Relaxed structures from a DFT study of N on O's site in Nb2O5 (C2/c)

They can include metastable forms and reference structures, such as a clean host or a free molecule. Learned potentials proposed many of the starting structures, and made any amorphous part.

A periodic cell (NNb48O119, charge +3), relaxed in r2SCAN with forces of up to 0.12 eV/Å left:
168
Lattice="-12.7944 0 -0.0595 -3.5454 7.3394 -10.813 -3.5454 -7.3394 -10.813" pbc="T T T"
O -17.447 -0.368 -20.994
O -7.471 0.423 -20.283
O -10.263 -0.371 -19.622
O -12.768 0.277 -19.106
O -15.639 -0.279 -18.769
O -18.158 0.325 -18.289
O -11.745 -2.076 -18.234
Nb -9.936 -1.191 -17.579
Nb -6.393 -1.218 -17.596
O -8.163 -0.434 -17.567
Nb -16.351 1.224 -17.615
Nb -12.766 1.264 -17.583
O -14.563 1.971 -17.584
O -17.384 -2.082 -16.943
O -10.885 0.44 -16.914
O -17.536 2.709 -16.924
O -7.107 -2.726 -16.406
O -13.413 -0.252 -16.383
N -7.817 2.419 -16.194
O -9.026 2.603 -16.221
O -16.336 0.262 -16.073
O -9.961 -2.155 -16.033
O -6.095 -0.313 -15.558
O -12.286 2.169 -15.603
O -12.472 -2.818 -15.541
O -8.88 -4.441 -14.878
Nb -10.664 -3.726 -14.879
Nb -7.091 -3.728 -14.879
O -15.295 -2.021 -14.918
Nb -17.07 -1.282 -14.922
Nb -13.523 -1.317 -14.889
O -8.872 0.394 -14.869
Nb -10.726 1.066 -14.865
O -15.271 2.902 -14.942
Nb -17.063 3.626 -14.946
Nb -13.485 3.652 -14.909
Nb -7.108 0.967 -14.557
O -5.304 -2.801 -14.214
O -11.667 -0.392 -14.179
O -5.319 2.066 -14.198
O -11.677 4.544 -14.237
O -14.218 -4.638 -13.753
O -14.187 0.269 -13.758
O -14.196 5.154 -13.765
O -7.812 -2.165 -13.707
O -7.803 2.719 -13.699
O -10.601 2.208 -13.452
O -17.065 -5.181 -13.382
O -17.11 -0.252 -13.403
O -17.067 4.597 -13.412
O -10.665 -2.754 -13.327
O -13.187 -2.097 -12.869
O -13.136 2.784 -12.901
O -6.79 -4.534 -12.831
O -6.775 5.261 -12.839
O -6.846 0.356 -12.744
Nb -11.385 -6.081 -12.186
Nb -7.818 -6.083 -12.189
O -9.596 -5.353 -12.181
Nb -14.221 -3.662 -12.217
Nb -4.984 -3.647 -12.155
O -15.998 -2.914 -12.234
O -9.609 -0.478 -12.168
Nb -14.129 1.247 -12.222
Nb -4.878 1.375 -12.217
O -15.927 2.048 -12.228
Nb -11.353 3.719 -12.215
Nb -7.799 3.733 -12.174
O -9.578 4.457 -12.182
Nb -14.2 6.147 -12.216
Nb -4.983 6.16 -12.169
Nb -7.871 -1.319 -12.092
Nb -11.375 -1.249 -12.141
O -12.417 -4.541 -11.539
O -5.999 -2.074 -11.518
O -12.399 0.328 -11.536
O -5.973 2.821 -11.529
O -12.388 5.235 -11.538
O -14.943 -0.266 -11.091
O -14.911 4.603 -11.064
O -14.94 -5.157 -11.011
O -8.58 -2.79 -11.013
O -8.509 2.174 -11.024
O -8.523 7.058 -11.01
O -11.378 -7.075 -10.658
O -4.908 0.357 -10.651
O -11.35 2.69 -10.701
O -4.987 -4.62 -10.618
O -11.34 -2.195 -10.594
O -4.97 5.168 -10.64
O -13.891 -2.797 -10.17
O -13.873 2.075 -10.175
O -7.519 -5.263 -10.123
O -7.493 -0.37 -10.139
O -7.485 4.527 -10.135
Nb -5.611 -1.097 -9.581
Nb -14.935 -6.194 -9.504
Nb -5.699 -6.184 -9.476
O -10.372 -4.517 -9.498
Nb -8.64 -3.816 -9.463
Nb -12.173 -3.718 -9.481
O -3.894 -1.98 -9.502
Nb -14.919 -1.224 -9.546
O -10.289 0.452 -9.48
Nb -12.067 1.196 -9.494
Nb -8.513 1.196 -9.491
O -3.901 2.895 -9.471
Nb -14.904 3.614 -9.532
Nb -5.676 3.634 -9.457
O -10.303 5.343 -9.469
Nb -12.085 6.062 -9.5
Nb -8.513 6.064 -9.482
O -6.665 -2.777 -8.912
O -13.16 -5.26 -8.812
O -13.101 -0.366 -8.842
O -6.706 2.088 -8.818
O -13.116 4.53 -8.844
O -9.191 -2.212 -8.315
O -2.837 0.296 -8.32
O -9.228 2.727 -8.324
O -2.858 5.155 -8.319
O -2.897 -4.685 -8.204
O -5.677 -0.271 -7.958
O -12.069 2.175 -7.959
O -5.691 -5.176 -7.936
O -12.112 -2.751 -7.942
O -5.664 4.618 -7.918
O -8.179 -4.525 -7.473
O -14.629 -2.064 -7.512
O -14.601 2.809 -7.474
O -8.192 0.339 -7.44
Nb -6.381 -3.419 -7.158
O -4.626 -2.812 -6.862
Nb -2.801 -3.561 -6.777
Nb -12.792 -1.151 -6.824
Nb -9.226 -1.183 -6.792
O -11.002 -0.461 -6.807
Nb -6.406 1.272 -6.772
Nb -2.834 1.272 -6.771
O -4.616 1.989 -6.77
Nb -12.803 3.711 -6.797
Nb -9.23 3.711 -6.79
O -11.014 4.44 -6.777
O -13.817 0.362 -6.166
O -7.392 -2.168 -6.103
O -7.422 2.808 -6.112
O -9.952 -2.732 -5.642
O -3.535 -0.29 -5.616
O -9.941 2.16 -5.631
O -12.864 -2.202 -5.315
O -6.389 0.261 -5.253
O -12.8 2.721 -5.268
O -8.906 -0.386 -4.778
O -2.595 -2.875 -4.733
O -2.525 2.078 -4.724
O -5.324 -2.018 -4.088
Nb -7.101 -1.256 -4.068
Nb -3.555 -1.254 -4.07
O -11.727 0.444 -4.12
Nb -13.51 1.177 -4.106
Nb -9.938 1.164 -4.106
O -1.742 -0.378 -3.413
O -8.142 2.072 -3.429
O -4.277 0.275 -2.917
O -7.093 -0.276 -2.538
O -9.627 0.342 -2.062
O -12.436 -0.472 -1.431
O -2.46 0.362 -0.697

A periodic cell (NNb48O119, atomic moments summing to 0.7 μB), relaxed in r2SCAN:
168
Lattice="-12.7944 0 -0.0595 -3.5454 7.3394 -10.813 -3.5454 -7.3394 -10.813" pbc="T T T"
O -17.431 -0.362 -20.988
O -7.446 0.452 -20.283
O -10.26 -0.363 -19.633
O -12.785 0.275 -19.142
O -15.63 -0.277 -18.779
O -11.75 -2.085 -18.26
O -18.152 0.362 -18.297
Nb -9.951 -1.183 -17.585
Nb -6.373 -1.182 -17.582
O -8.163 -0.471 -17.592
Nb -16.347 1.256 -17.62
Nb -12.78 1.259 -17.608
O -14.567 1.994 -17.611
O -17.364 -2.083 -16.965
O -17.414 2.784 -16.972
O -10.977 0.363 -16.937
O -7.091 -2.72 -16.411
O -13.494 -0.281 -16.445
N -7.042 2.157 -16.442
O -9.94 -2.169 -16.053
O -16.332 0.272 -16.088
O -9.924 2.719 -16.051
O -12.459 -2.81 -15.563
O -12.466 2.088 -15.566
O -6.049 -0.365 -15.528
O -8.87 -4.436 -14.886
Nb -10.657 -3.714 -14.89
Nb -7.084 -3.711 -14.881
O -15.265 -2 -14.914
Nb -17.049 -1.27 -14.914
Nb -13.482 -1.27 -14.912
O -8.894 0.445 -14.895
Nb -10.68 1.183 -14.891
O -15.284 2.91 -14.929
Nb -17.084 3.622 -14.921
Nb -13.5 3.632 -14.916
Nb -7.103 1.129 -14.829
O -5.281 -2.806 -14.207
O -11.684 -0.364 -14.24
O -5.28 2.079 -14.188
O -11.685 4.532 -14.245
O -14.199 -4.614 -13.755
O -14.201 0.277 -13.753
O -14.207 5.173 -13.751
O -7.799 -2.166 -13.715
O -7.82 2.713 -13.722
O -17.046 -5.168 -13.387
O -10.648 -2.723 -13.358
O -17.043 -0.279 -13.383
O -10.657 2.167 -13.358
O -17.054 4.617 -13.392
O -13.169 -2.084 -12.866
O -13.174 2.812 -12.872
O -6.774 -4.531 -12.835
O -6.766 0.347 -12.798
O -6.778 5.251 -12.84
Nb -11.37 -6.074 -12.195
Nb -7.798 -6.072 -12.187
O -9.584 -5.348 -12.19
Nb -14.193 -3.628 -12.22
Nb -4.969 -3.63 -12.161
O -15.979 -2.902 -12.217
Nb -11.366 -1.182 -12.193
Nb -7.798 -1.195 -12.169
O -9.579 -0.457 -12.19
Nb -14.187 1.266 -12.22
Nb -4.959 1.27 -12.154
O -15.97 1.997 -12.213
Nb -11.372 3.717 -12.199
Nb -7.799 3.71 -12.191
O -9.583 4.438 -12.194
Nb -14.198 6.162 -12.217
Nb -4.977 6.157 -12.166
O -12.39 -4.53 -11.548
O -5.991 -2.091 -11.504
O -12.384 0.366 -11.548
O -5.995 2.808 -11.513
O -12.395 5.258 -11.546
O -14.909 -5.182 -11.073
O -14.905 -0.274 -11.056
O -14.915 4.616 -11.055
O -8.521 -2.735 -11.022
O -8.514 2.166 -11.025
O -8.52 7.06 -11.025
O -11.365 -7.06 -10.662
O -11.358 -2.169 -10.662
O -11.361 2.731 -10.667
O -4.966 -4.619 -10.63
O -4.958 0.276 -10.622
O -4.969 5.172 -10.633
O -13.88 -2.808 -10.175
O -13.88 2.089 -10.174
O -7.489 -5.258 -10.138
O -7.485 -0.37 -10.131
O -7.491 4.53 -10.144
Nb -14.911 -6.153 -9.53
Nb -5.687 -6.165 -9.469
O -10.296 -4.443 -9.494
Nb -12.082 -3.713 -9.499
Nb -8.512 -3.719 -9.486
O -3.889 -1.99 -9.451
Nb -14.896 -1.259 -9.522
Nb -5.68 -1.269 -9.463
O -10.292 0.457 -9.498
Nb -12.076 1.187 -9.5
Nb -8.506 1.18 -9.492
O -3.9 2.903 -9.467
Nb -14.907 3.626 -9.525
Nb -5.688 3.626 -9.469
O -10.302 5.348 -9.498
Nb -12.087 6.073 -9.503
Nb -8.514 6.071 -9.495
O -13.105 -5.255 -8.851
O -13.094 -0.352 -8.859
O -13.108 4.534 -8.851
O -6.706 -2.813 -8.817
O -6.705 2.083 -8.818
O -2.828 -4.586 -8.359
O -9.227 -2.173 -8.328
O -2.828 0.288 -8.305
O -9.229 2.723 -8.329
O -2.835 5.169 -8.299
O -12.067 -2.725 -7.968
O -12.072 2.176 -7.967
O -5.682 -5.175 -7.937
O -5.675 -0.282 -7.93
O -5.685 4.614 -7.936
O -14.57 -2.054 -7.488
O -14.596 2.812 -7.476
O -8.205 -4.537 -7.44
O -8.197 0.361 -7.445
Nb -6.413 -3.638 -6.773
Nb -2.841 -3.608 -6.816
O -4.625 -2.903 -6.764
Nb -12.794 -1.179 -6.799
Nb -9.223 -1.178 -6.798
O -11.002 -0.448 -6.805
Nb -6.396 1.266 -6.771
Nb -2.824 1.27 -6.768
O -4.612 1.994 -6.769
Nb -12.795 3.715 -6.802
Nb -9.224 3.71 -6.796
O -11.008 4.44 -6.799
O -7.422 -2.091 -6.123
O -13.817 0.368 -6.15
O -7.42 2.808 -6.122
O -9.946 -2.723 -5.635
O -3.551 -0.271 -5.609
O -9.943 2.167 -5.634
O -12.783 -2.179 -5.28
O -12.788 2.729 -5.269
O -6.393 0.276 -5.24
O -8.915 -0.363 -4.752
O -2.508 -2.779 -4.729
O -2.517 2.088 -4.719
O -5.329 -1.992 -4.075
Nb -7.113 -1.269 -4.077
Nb -3.543 -1.26 -4.077
O -11.724 0.454 -4.105
Nb -13.509 1.182 -4.107
Nb -9.937 1.179 -4.102
O -1.741 -0.354 -3.396
O -8.134 2.084 -3.429
O -4.262 0.282 -2.907
O -7.107 -0.279 -2.545
O -9.627 0.361 -2.056
O -12.439 -0.455 -1.408
O -2.453 0.361 -0.701

A periodic cell (NNb48O119, charge +2, atomic moments summing to 0.7 μB), relaxed in r2SCAN with forces of up to 0.25 eV/Å left:
168
Lattice="-12.7944 0 -0.0595 -3.5454 7.3394 -10.813 -3.5454 -7.3394 -10.813" pbc="T T T"
O -17.439 -0.369 -20.997
O -7.453 0.419 -20.298
O -10.263 -0.373 -19.627
O -12.775 0.279 -19.119
O -15.637 -0.283 -18.776
O -18.153 0.328 -18.3
O -11.75 -2.076 -18.24
Nb -9.94 -1.189 -17.586
Nb -6.389 -1.214 -17.601
O -8.161 -0.445 -17.582
Nb -16.347 1.225 -17.622
Nb -12.766 1.27 -17.596
O -14.566 1.982 -17.594
O -17.378 -2.087 -16.962
O -10.907 0.42 -16.925
O -17.546 2.686 -16.914
O -7.101 -2.72 -16.408
O -13.429 -0.24 -16.389
N -7.834 2.368 -16.237
O -9.117 2.623 -16.233
O -16.317 0.257 -16.085
O -9.954 -2.156 -16.042
O -6.066 -0.303 -15.576
O -12.279 2.185 -15.616
O -12.468 -2.81 -15.547
O -8.88 -4.444 -14.89
Nb -10.664 -3.717 -14.882
Nb -7.092 -3.731 -14.885
O -15.285 -2.009 -14.928
Nb -17.07 -1.278 -14.931
Nb -13.515 -1.3 -14.892
Nb -10.68 1.09 -14.887
O -15.259 2.893 -14.944
Nb -17.052 3.629 -14.936
Nb -13.477 3.643 -14.914
O -8.862 0.393 -14.846
Nb -7.092 1.085 -14.716
O -5.299 -2.801 -14.221
O -11.653 -0.367 -14.202
O -5.311 2.081 -14.211
O -11.677 4.547 -14.236
O -14.189 0.271 -13.757
O -14.192 5.155 -13.765
O -14.208 -4.632 -13.747
O -7.816 -2.182 -13.71
O -7.812 2.72 -13.665
O -17.055 -5.176 -13.393
O -17.095 -0.265 -13.409
O -10.607 2.214 -13.448
O -17.048 4.597 -13.401
O -10.66 -2.742 -13.338
O -13.18 -2.089 -12.873
O -13.15 2.786 -12.897
O -6.783 -4.536 -12.842
O -6.834 0.371 -12.817
O -6.768 5.26 -12.839
Nb -11.379 -6.078 -12.189
Nb -7.812 -6.079 -12.193
O -9.592 -5.349 -12.186
Nb -14.213 -3.649 -12.215
Nb -4.981 -3.639 -12.165
O -15.99 -2.908 -12.239
Nb -11.374 -1.225 -12.155
Nb -7.836 -1.242 -12.152
O -9.602 -0.47 -12.172
Nb -14.166 1.257 -12.222
Nb -4.938 1.323 -12.198
O -15.962 2.009 -12.239
Nb -11.356 3.709 -12.218
Nb -7.805 3.737 -12.162
O -9.588 4.462 -12.175
Nb -14.196 6.146 -12.22
Nb -4.977 6.153 -12.17
O -12.405 -4.538 -11.537
O -6.003 -2.081 -11.521
O -12.398 0.337 -11.543
O -5.986 2.811 -11.515
O -12.389 5.236 -11.541
O -14.93 -0.278 -11.081
O -14.912 4.598 -11.069
O -14.93 -5.16 -11.026
O -8.543 -2.748 -11.009
O -8.521 2.176 -11.011
O -8.518 7.059 -11.016
O -11.371 -7.068 -10.657
O -4.938 0.312 -10.654
O -11.354 2.691 -10.698
O -4.97 -4.625 -10.639
O -11.35 -2.186 -10.615
O -4.97 5.167 -10.637
O -13.887 -2.807 -10.172
O -13.88 2.072 -10.184
O -7.501 -5.258 -10.142
O -7.488 -0.367 -10.144
O -7.487 4.53 -10.125
Nb -14.926 -6.186 -9.512
Nb -5.688 -6.192 -9.496
O -10.331 -4.481 -9.494
Nb -8.575 -3.769 -9.485
Nb -12.129 -3.728 -9.489
O -3.897 -1.991 -9.504
Nb -14.913 -1.25 -9.542
Nb -5.64 -1.171 -9.537
O -10.293 0.445 -9.483
Nb -12.071 1.184 -9.505
Nb -8.512 1.185 -9.488
O -3.9 2.89 -9.475
Nb -14.906 3.613 -9.535
Nb -5.679 3.628 -9.46
O -10.302 5.345 -9.476
Nb -12.084 6.06 -9.508
Nb -8.513 6.072 -9.483
O -13.114 4.527 -8.854
O -13.139 -5.261 -8.824
O -6.662 -2.808 -8.843
O -13.105 -0.375 -8.847
O -6.709 2.085 -8.815
O -9.192 -2.199 -8.312
O -2.835 0.278 -8.313
O -9.23 2.72 -8.32
O -2.855 5.154 -8.324
O -2.883 -4.68 -8.227
O -5.675 -5.178 -7.983
O -12.1 -2.75 -7.953
O -5.673 -0.265 -7.96
O -12.074 2.17 -7.975
O -5.669 4.612 -7.923
O -8.172 -4.538 -7.456
O -14.632 -2.096 -7.497
O -14.601 2.801 -7.481
O -8.193 0.338 -7.438
Nb -6.375 -3.499 -7.024
O -4.627 -2.81 -6.862
Nb -2.828 -3.601 -6.761
Nb -12.798 -1.17 -6.829
Nb -9.23 -1.184 -6.788
O -11.01 -0.466 -6.809
Nb -6.404 1.273 -6.772
Nb -2.831 1.26 -6.772
O -4.614 1.986 -6.77
Nb -12.802 3.707 -6.806
Nb -9.231 3.711 -6.791
O -11.015 4.439 -6.789
O -13.817 0.35 -6.165
O -7.408 -2.169 -6.095
O -7.423 2.808 -6.116
O -9.958 -2.725 -5.638
O -3.538 -0.291 -5.609
O -9.942 2.164 -5.628
O -12.835 -2.216 -5.317
O -6.39 0.256 -5.255
O -12.795 2.716 -5.278
O -8.906 -0.378 -4.766
O -2.556 -2.852 -4.724
O -2.521 2.076 -4.726
O -5.321 -2.009 -4.076
Nb -7.098 -1.254 -4.064
Nb -3.544 -1.264 -4.068
O -11.722 0.443 -4.116
Nb -13.507 1.175 -4.11
Nb -9.936 1.169 -4.102
O -1.734 -0.377 -3.41
O -8.137 2.077 -3.427
O -4.269 0.274 -2.915
O -7.089 -0.276 -2.533
O -9.623 0.346 -2.058
O -12.431 -0.472 -1.429
O -2.455 0.358 -0.713

A periodic cell (NNb48O119, charge +4, atomic moments summing to 0.8 μB), relaxed in r2SCAN:
168
Lattice="-12.7944 0 -0.0595 -3.5454 7.3394 -10.813 -3.5454 -7.3394 -10.813" pbc="T T T"
O -17.427 -0.346 -20.974
O -7.44 0.434 -20.258
O -10.262 -0.357 -19.624
O -12.828 0.313 -19.162
O -15.622 -0.272 -18.754
O -11.745 -2.069 -18.256
O -18.135 0.321 -18.296
Nb -9.944 -1.153 -17.569
Nb -6.367 -1.236 -17.643
O -8.131 -0.465 -17.576
Nb -16.369 1.237 -17.601
Nb -12.842 1.211 -17.562
O -14.609 2.004 -17.58
O -11.032 0.364 -16.963
O -17.341 -2.094 -16.947
O -17.515 2.728 -16.869
O -7.078 -2.704 -16.375
O -13.53 -0.307 -16.441
O -9.936 -2.163 -16.053
O -16.308 0.25 -16.066
O -9.944 2.734 -16.009
O -12.447 -2.805 -15.56
O -6.021 -0.394 -15.642
O -12.518 2.094 -15.553
O -9.05 0.392 -15.087
Nb -16.999 3.792 -14.964
Nb -10.622 -3.711 -14.878
Nb -7.003 -3.742 -14.865
Nb -16.956 -1.302 -14.937
Nb -13.437 -1.278 -14.879
Nb -10.8 1.27 -14.89
O -15.298 2.916 -14.913
Nb -13.518 3.714 -14.891
O -8.822 -4.368 -14.813
O -15.227 -2.045 -14.833
N -6.783 2.099 -14.489
Nb -7.396 -0.072 -14.445
O -5.272 -2.784 -14.193
O -11.708 -0.352 -14.224
O -11.68 4.532 -14.246
O -5.478 2.273 -14.107
O -14.223 0.29 -13.767
O -7.622 2.814 -13.811
O -14.201 -4.618 -13.736
O -7.721 -1.876 -13.724
O -14.213 5.209 -13.748
O -17.065 -5.166 -13.378
O -10.64 -2.7 -13.357
O -4.392 -0.223 -13.392
O -17.013 4.674 -13.381
O -10.63 2.15 -13.319
O -13.159 2.824 -12.868
O -6.801 -4.461 -12.814
O -13.161 -2.086 -12.847
O -6.765 5.281 -12.825
O -6.887 0.348 -12.63
O -9.534 4.389 -12.263
Nb -11.371 -6.066 -12.172
Nb -7.797 -6.047 -12.176
O -9.58 -5.349 -12.168
Nb -14.193 -3.642 -12.203
O -15.98 -2.885 -12.187
Nb -11.383 -1.194 -12.176
O -9.558 -0.493 -12.158
Nb -14.201 1.279 -12.244
O -16.012 1.977 -12.235
Nb -11.388 3.733 -12.202
Nb -14.196 6.198 -12.191
Nb -4.945 -3.642 -12.134
Nb -4.972 1.224 -12.072
Nb -4.958 6.198 -12.143
Nb -7.757 3.829 -12.011
Nb -7.903 -1.373 -11.76
O -12.402 0.363 -11.554
O -12.397 -4.522 -11.515
O -5.988 2.785 -11.469
O -12.374 5.273 -11.544
O -5.992 -2.115 -11.43
O -14.94 -0.276 -11.111
O -14.891 4.607 -11.081
O -14.926 -5.141 -11.011
O -8.608 -2.903 -10.977
O -8.499 2.15 -11.048
O -8.511 7.06 -11.025
O -11.355 2.755 -10.664
O -11.362 -7.046 -10.635
O -4.958 -4.624 -10.6
O -11.357 -2.168 -10.636
O -4.948 0.239 -10.554
O -4.976 5.171 -10.631
O -13.877 -2.785 -10.155
O -13.87 2.065 -10.191
O -7.495 4.534 -10.168
O -7.499 -5.28 -10.101
O -7.513 -0.409 -10.06
Nb -14.898 -1.22 -9.565
Nb -14.868 3.618 -9.551
Nb -14.916 -6.146 -9.488
Nb -12.113 -3.69 -9.475
O -10.275 0.471 -9.503
Nb -12.055 1.206 -9.53
O -3.866 2.873 -9.456
O -10.29 5.354 -9.503
Nb -12.079 6.088 -9.487
Nb -8.536 6.142 -9.456
Nb -5.662 -6.164 -9.443
O -10.32 -4.477 -9.43
O -3.858 -2.029 -9.38
Nb -5.633 -1.322 -9.381
Nb -8.519 1.271 -9.45
Nb -5.615 3.626 -9.438
Nb -8.544 -3.868 -9.293
O -13.102 4.536 -8.854
O -13.127 -5.226 -8.799
O -6.695 -2.843 -8.767
O -13.086 -0.358 -8.841
O -6.688 2.094 -8.81
O -2.855 5.138 -8.361
O -9.206 -2.165 -8.332
O -2.819 0.303 -8.335
O -9.227 2.758 -8.338
O -2.85 -4.667 -8.176
O -12.059 2.164 -7.978
O -5.689 -5.191 -7.893
O -12.079 -2.698 -7.943
O -5.66 -0.304 -7.875
O -5.678 4.637 -7.928
O -14.581 -2.031 -7.521
O -14.581 2.813 -7.477
O -8.23 -4.55 -7.388
O -8.181 0.381 -7.438
Nb -12.7 -1.064 -6.861
Nb -2.692 -3.495 -6.776
Nb -9.143 -1.182 -6.797
O -10.951 -0.404 -6.775
Nb -6.382 1.283 -6.754
Nb -2.822 1.274 -6.792
O -4.596 2.011 -6.763
Nb -12.783 3.69 -6.804
Nb -9.215 3.739 -6.769
O -10.998 4.441 -6.793
Nb -6.347 -3.639 -6.739
O -4.554 -3.009 -6.64
O -13.793 0.387 -6.164
O -7.404 -2.087 -6.12
O -7.405 2.822 -6.108
O -9.958 -2.703 -5.639
O -3.523 -0.27 -5.617
O -9.927 2.179 -5.63
O -12.809 -2.127 -5.309
O -12.777 2.724 -5.259
O -6.385 0.305 -5.212
O -2.55 -2.82 -4.732
O -8.895 -0.356 -4.74
O -2.514 2.091 -4.728
O -5.314 -1.963 -4.072
Nb -7.104 -1.235 -4.056
Nb -3.549 -1.22 -4.065
O -11.7 0.453 -4.085
Nb -13.467 1.173 -4.097
Nb -9.905 1.198 -4.096
O -1.721 -0.354 -3.397
O -8.119 2.096 -3.414
O -4.24 0.316 -2.905
O -7.098 -0.282 -2.509
O -9.616 0.375 -2.037
O -12.425 -0.414 -1.377
O -2.449 0.386 -0.688

A periodic cell (NNb48O119, charge +7), relaxed in r2SCAN with forces of up to 0.23 eV/Å left:
168
Lattice="-12.7944 0 -0.0595 -3.5454 7.3394 -10.813 -3.5454 -7.3394 -10.813" pbc="T T T"
O -17.402 -0.4 -21.022
O -7.395 0.384 -20.27
O -10.229 -0.364 -19.644
O -12.819 0.375 -19.166
O -15.607 -0.29 -18.807
O -11.738 -2.056 -18.267
O -18.138 0.347 -18.341
Nb -16.299 1.184 -17.681
Nb -9.922 -1.167 -17.593
Nb -6.306 -1.194 -17.629
O -14.569 2.023 -17.6
O -8.107 -0.465 -17.517
Nb -12.797 1.269 -17.513
O -10.974 0.362 -16.97
O -17.39 -2.136 -16.94
O -17.485 2.756 -16.895
O -13.491 -0.302 -16.475
O -16.24 0.234 -16.141
O -7.167 -2.366 -16.013
O -9.914 -2.124 -16.032
O -9.939 2.727 -16.025
O -12.446 -2.81 -15.595
O -5.908 -0.193 -15.638
O -12.451 2.067 -15.566
O -6.325 4.092 -15.29
Nb -16.72 3.769 -15.088
Nb -16.946 -1.31 -14.973
O -8.899 0.465 -15.011
O -8.846 -4.426 -14.925
Nb -10.659 -3.702 -14.904
O -15.209 -2.041 -14.883
Nb -13.43 -1.253 -14.9
Nb -10.687 1.218 -14.894
O -15.141 2.829 -14.902
Nb -13.352 3.721 -14.915
Nb -7.058 -3.853 -14.763
Nb -7.468 -0.654 -14.703
N -6.559 3.063 -14.525
O -11.669 -0.364 -14.252
O -5.539 2.339 -14.302
O -11.636 4.533 -14.256
O -5.295 -2.72 -14.146
O -7.652 2.842 -14.038
O -14.186 -4.613 -13.784
O -14.194 0.295 -13.788
O -14.224 5.164 -13.794
O -7.911 -2.192 -13.585
O -17.067 -0.18 -13.518
O -17.053 4.584 -13.488
O -17.072 -5.158 -13.414
O -10.655 -2.726 -13.371
O -10.604 2.142 -13.338
O -6.85 0.095 -12.978
O -13.157 -2.085 -12.878
O -13.127 2.812 -12.858
O -6.821 5.227 -12.888
O -6.794 -4.494 -12.832
Nb -14.24 1.296 -12.269
O -16.074 1.952 -12.274
O -9.526 4.375 -12.279
Nb -11.402 -6.1 -12.191
O -9.576 -5.345 -12.165
Nb -14.173 -3.652 -12.243
O -15.956 -2.883 -12.194
Nb -11.402 -1.193 -12.191
O -9.576 -0.486 -12.162
Nb -5.021 1.138 -12.162
Nb -11.368 3.697 -12.215
Nb -14.191 6.144 -12.238
Nb -4.958 6.133 -12.206
Nb -4.92 -3.605 -12.147
Nb -7.831 -5.992 -11.997
Nb -7.914 -1.308 -11.764
Nb -7.779 3.862 -11.831
O -12.403 0.364 -11.57
O -6.066 2.723 -11.62
O -12.357 5.248 -11.562
O -12.387 -4.536 -11.548
O -5.987 -2.127 -11.428
O -14.904 -5.205 -11.11
O -14.93 -0.268 -11.142
O -8.523 2.122 -11.098
O -14.895 4.59 -11.08
O -8.506 7.027 -11.055
O -8.56 -2.887 -10.955
O -11.353 -7.068 -10.655
O -11.352 -2.175 -10.651
O -5.005 5.07 -10.704
O -4.954 -4.666 -10.647
O -4.956 0.235 -10.62
O -11.31 2.761 -10.645
O -13.871 -2.801 -10.185
O -13.865 2.064 -10.215
O -7.482 -5.287 -10.115
O -7.478 -0.365 -10.084
O -7.52 4.543 -10.097
Nb -14.857 -6.205 -9.594
Nb -14.907 -1.24 -9.613
Nb -12.039 1.222 -9.581
Nb -5.587 -6.18 -9.472
Nb -12.098 -3.689 -9.505
O -10.271 0.448 -9.508
O -3.85 2.836 -9.461
Nb -14.859 3.606 -9.548
O -10.257 5.337 -9.497
Nb -12.046 6.02 -9.534
O -10.304 -4.479 -9.445
O -3.861 -2.034 -9.418
Nb -5.636 -1.318 -9.393
Nb -8.541 1.289 -9.45
Nb -5.57 3.606 -9.433
Nb -8.553 6.25 -9.382
Nb -8.556 -3.808 -9.285
O -13.129 -5.24 -8.852
O -13.074 -0.374 -8.873
O -13.096 4.515 -8.866
O -6.665 -2.836 -8.758
O -6.674 2.091 -8.844
O -2.867 -4.636 -8.388
O -2.807 0.269 -8.358
O -9.217 2.768 -8.363
O -9.204 -2.154 -8.348
O -2.849 5.09 -8.281
O -12.071 -2.722 -7.954
O -12.064 2.129 -7.991
O -5.65 -5.2 -7.921
O -5.638 -0.286 -7.898
O -5.627 4.614 -7.925
O -14.577 -2.053 -7.562
O -8.169 0.384 -7.465
O -14.571 2.762 -7.479
O -8.18 -4.54 -7.396
Nb -2.636 -3.601 -6.954
Nb -12.677 -1.016 -6.978
Nb -6.287 -3.655 -6.756
Nb -9.093 -1.177 -6.795
O -10.933 -0.427 -6.767
Nb -2.815 1.194 -6.797
Nb -6.36 1.315 -6.783
O -4.566 1.996 -6.762
Nb -12.799 3.635 -6.814
Nb -9.233 3.757 -6.781
O -11.021 4.422 -6.829
O -4.455 -3.109 -6.597
O -13.757 0.385 -6.178
O -7.4 2.836 -6.151
O -7.368 -2.09 -6.15
O -9.92 -2.736 -5.676
O -9.92 2.165 -5.674
O -3.44 -0.36 -5.603
O -12.867 -2.103 -5.358
O -12.755 2.703 -5.255
O -6.361 0.312 -5.242
O -8.888 -0.371 -4.765
O -2.506 2.104 -4.755
O -5.313 -1.977 -4.079
Nb -7.069 -1.199 -4.095
O -11.69 0.439 -4.077
Nb -13.444 1.155 -4.106
Nb -9.896 1.201 -4.13
Nb -3.683 -0.976 -3.886
O -1.734 -0.403 -3.406
O -8.121 2.082 -3.446
O -4.321 0.472 -2.938
O -7.074 -0.275 -2.532
O -9.61 0.343 -2.059
O -12.431 -0.487 -1.419
O -2.434 0.313 -0.716
